Computed values

Calculations on Sc3GaN4 [Cmmm] with mBJ yield a calculated E_g^dir of 1.515 eV. Calculations on TaW3Ru2 [Cmmm, #65] (at the lattice parameters of TaW3Ag2) with HSE06 yield a N(E) within ~0.2 eV of E_F of 0.858 states/eV per atom. With AK13, we obtain for MgIn2SnS4 [I-42m, #121] an effective mass of electrons of 0.36 mₑ. With SevenNet-l3i5 (machine-learned potential), we obtain for CaRhNiGa2 [I-4m2, #119] a C44 of 22.52 GPa, a Voigt-Reuss-Hill Poisson ratio ν_VRH of 0.384, a speed of sound (longitudinal, polycrystalline) of 4.264 km/s, a v_t (polycrystal) of 1.852 km/s and a θ_D^el of 237.6 K. With r²SCAN+SOC, we obtain for Ba4Ag3AuSb4 [C2] (remark: doubtful: it includes the strain energy of another functional's geometry) a heat of formation of -0.9 eV per atom. Calculations on AlTlBiAsTe4 [P2/m, #10] with HISS yield a cell volume per atom of 31 Å³ per atom. With r²SCAN, we obtain for BaSe3 [P-421m] a cell volume per atom of 29 Å³ per atom. In experiments on it, the volume is 28.15 Å³/atom (diffraction). Calculations on ZrSi3C4 [P-4m2, #115] with SevenNet-0 (machine-learned potential) yield a wavenumber of the lowest-lying optical phonon at the Brillouin zone centre (negative if imaginary) of 129.5 cm⁻¹. With TPSSh, we obtain for TiSi2C3 [Pmm2, #25] a calculated energy band gap of 1.8 eV. With PBEsol, we obtain for ZrVGa [I4/mmm, #139] a calculated energy band gap of 0.0 eV. Calculations on In5As2Sb3 [Imm2, #44] with PET-OMAD-S (machine-learned potential) yield a Voigt–Reuss–Hill shear modulus of 21.94 GPa, a Young's modulus (Voigt–Reuss–Hill average) of 56.87 GPa, a Voigt-Reuss-Hill Poisson ratio ν_VRH of 0.296, a calculated Vickers hardness (empirical relation) of 3.313 GPa, a speed of sound (longitudinal, polycrystalline) of 3.655 km/s and a v_t (polycrystal) of 1.968 km/s. Calculations on Zr4Si2CN [P-3m1, #164] (-2.25% biaxial strain parallel to (0001), zero out-of-plane strain) with PBEsol yield a N(E) within ~0.2 eV of E_F of 0.331 states/eV per atom, an E(ε) − E(0) of 18.97 meV atom⁻¹ and a ⟨σ_∥⟩ (tension positive) of -9.219 GPa. Calculations on barium zincate [Cmcm, #63] (-1.5% (001) biaxial strain) with PBEsol yield an E(ε) − E(0) of 5.650 meV atom⁻¹ and a ⟨σ_∥⟩ (tension positive) of -3.689 GPa. With PBE0-1/3, we obtain for Hf3ZrO8 [P-4m2, #115] a calculated E_g^dir of 7.619 eV. With PET-MAD-S 1.6 (machine-learned potential), we obtain for Cd2SnS2Te [P3m1, #156] a wavenumber of the lowest-lying optical phonon at the Brillouin zone centre (negative if imaginary) of 40.20 cm⁻¹. Calculations on InGa3P3Sb [R3m, #160] (+1% (0001) biaxial strain) with r²SCAN yield an a-axis lattice constant of 4.096 angstrom, a lattice parameter c of 39.72 angstrom, a crystal density of 4.649 g cm⁻³, a mean NN distance of 2.433 angstrom, a distance from antimony to the closest atom in its first coordination shell of 2.569 angstrom and a largest Sb–ligand distance in the first coordination shell of 2.645 angstrom. With rev-vdW-DF2, we obtain for PbZn4Te2Se3 [Cm, #8] (remark: doubtful: it includes the strain energy of another functional's geometry) a heat of formation of -0.5 eV per atom. With HISS, we obtain for Sc2HgIn [Fm-3m, #225] a calculated energy band gap of 0.0 eV. With MACE-MPA-0 (machine-learned potential), we obtain for Cu2ZrTe3 [C2/m] (at 6 GPa) (remark: without LO-TO splitting) an ω_max(Γ) of 216 cm⁻¹. With PBEsol, we obtain for Y2PtP [Amm2, #38] a heat of formation of -1.4 eV per atom. Calculations on Nb3Pd2 [I4/mmm, #139] (+3% (001) biaxial strain) with PBEsol yield a N(E) within ~0.2 eV of E_F of 0.883 states/eV per atom, an E(ε) − E(0) of 30.68 meV atom⁻¹ and a ⟨σ_∥⟩ (tension positive) of 9.429 GPa. With HSE06, we obtain for Cd2AlBiO6 [R3] a calculated energy band gap of 2.3 eV. Calculations on B4N2PAs [R3m, #160] (under uniaxial strain of +0.8% in the [11-20] direction) with r²SCAN yield a cell volume per atom of 9 Å³ per atom. With r²SCAN, we obtain for cubic calcium tin oxide a crystal density of 5.300 g cm⁻³, a mean NN distance of 2.175 angstrom, an a-axis lattice constant of 4.016 angstrom and an average distance from the Sn site to its 6 nearest neighbors of 2.008 angstrom. Experimentally, it has a = 3.8 Å (diffraction). Experimentally, CaSnO3 (perovskite type, Pnma) has a density of 5.572 g/cm³ (X-ray cell volume).